First-principles data

ZrGeC2 (P3m1, trigonal) | GGA-PBEsol | lowest optical phonon at the zone centre (negative if imaginary) 118.5 cm⁻¹
Pt2InSn (P4/mmm) | HSE06 hybrid DFT | lowest optical phonon at the zone centre (negative if imaginary) 28.05 cm⁻¹
γ-trigermanium tetranitride (Fd-3m, cubic), under 10 GPa | r2SCAN meta-GGA | lowest optical phonon at the zone centre (negative if imaginary) 161.3 cm⁻¹ | mean electronic relative permittivity 6.056 | long-wavelength refractive index (mean over directions) 2.461 | birefringence (extraordinary less ordinary index) 0.000; vs observed: Ge3N4 (Fd-3m) at ambient pressure: refractive index = 2.4 (Brillouin scattering combined with laser ultrasonics)
Al4NP3 (R3m) | GGA-PBEsol | lowest optical phonon at the zone centre (negative if imaginary) 78.11 cm⁻¹
AuIn3As2Te2 (P-4m2, tetragonal), strained +4.5% in shear between [110] and [001] | GGA-PBEsol | lowest optical phonon at the zone centre (negative if imaginary) 19.18 cm⁻¹
SrYAl4 (F-43m, cubic) | PET-OMAD-S (machine-learned potential) | lowest optical phonon at the zone centre (negative if imaginary) 131.7 cm⁻¹
2H-elemental silicon, (0001) plane strained biaxially by -1.5% | GGA-PBEsol | lowest optical phonon at the zone centre (negative if imaginary) 92.92 cm⁻¹ | mean lattice thermal conductivity at 300 K 99.78 W/(m K) | lattice thermal conductivity across the c axis at 300 K 103.1 W/(m K) | lattice thermal conductivity along the c axis at 300 K 93.19 W/(m K) | mean lattice thermal conductivity at 300 K with a single isotope of each element 105.2 W/(m K); vs observed: unstrained Si (Fd-3m): thermal conductivity = 150 W/(m K) (bulk), thermal conductivity = 157 W/(m K) (intrinsic, pure); unstrained Si (diamond cubic, Fd-3m): thermal conductivity = 150 W/(m K) (300 K)
BaIn2H2 (P-3m1, trigonal) | HSEsol | lowest optical phonon at the zone centre (negative if imaginary) 84.88 cm⁻¹